Calculations on TiFe40Zn7 [Cm] with DFT-r2SCAN yield a mass per unit volume of 7.84 g/cm3, an energy above the convex hull of competing phases of 16 meV atom⁻¹, a cohesive energy (E_coh) of 4.21 eV atom⁻¹ and a density of states at the Fermi energy of 0.61 per eV per atom. With GW (G0W0 from r²SCAN), we obtain for zinc orthoarsenite [No. 55] (start: r²SCAN) a computed band-gap energy of 5.90 eV. Calculations on Mg₂P₂Se₆ [No. 148] with HSEsol yield a V/N of 24.2 A^3/atom. In the lab, it shows a volume of 23.91 Å³/atom (diffraction). With r²SCAN+U, we obtain for Magnéli phase O₁₅Ti₈ a V/N of 10.6 A^3/atom. Experimentally, it has a volume of 10.52 Å³/atom (diffraction). With r²SCAN+rVV10, we obtain for a (201̄) slab of Sc₅Te₈ [No. 12] a work function φ of 4.55 eV. With PET-OMATPES, in a cluster expansion on structures that the potential relaxed and DFT didn't, we obtain for Mo₄N₇V₂ [No. 186] (pair: Mo V) an E_ord (MLIP-CE) of 12 meV atom⁻¹. Calculations on Hf₃N₆Y₂ [No. 12] with DFT-r2SCAN yield a V/N of 13.8 A^3/atom. With r²SCAN+rVV10, we obtain for AgBi₄S₇ [No. 8] a mass per unit volume of 6.61 g/cm3, an energy above the convex hull of competing phases of 46 meV atom⁻¹, a cohesive energy (E_coh) of 3.26 eV atom⁻¹ and a density of states at the Fermi energy of 0.36 per eV per atom. With DFT-r2SCAN, we obtain for MnO₄Ti [No. 18] a mass per unit volume of 4.79 g/cm3, an energy above the convex hull of competing phases of 43 meV atom⁻¹ and a cohesive energy (E_coh) of 5.84 eV atom⁻¹. With r²SCAN+rVV10, we obtain for a (112̄6) slab of LaMg₃Sb₃ [No. 148] a surface energy γ of 0.74 J m-2. With DFT-HSE06, we obtain for LiNa₁₅O₂₄Si₇ [No. 1] a computed smallest valence-to-conduction band separation at the same k-point of 5.11 eV and a mass per unit volume of 2.44 g/cm3. Calculations on a (112̄0) slab of Ir₃O₁₄Pb₅ [No. 166] with DFT-r2SCAN yield a surface energy γ of 0.94 J m-2. With r²SCAN+rVV10, we obtain for TeO2 [P3221] an average surface energy γ_avg of the Wulff particle of 0.52 J m-2, a percentage area of the main crystallographic form in the equilibrium habit of 71 %, a Wulff shape flatness of 1, an elongation ratio of the Wulff shape of 1.96, an equilibrium morphology sphericity of 0.83 and a formation energy ΔEf for a 5 nm crystallite of -1.023 eV atom⁻¹. Calculations on a (100) slab of B₃BeGaO₇ [No. 11] with DFT-r2SCAN yield a surface energy γ of 1.12 J m-2. Calculations on Ti6Ta2C7 [Fm-3m] with DFT-r2SCAN yield a V/N of 11.1 A^3/atom. Calculations on Ag₂GaO₃ [No. 12] with DFT-r2SCAN yield a ΔEf of -0.96 eV atom⁻¹.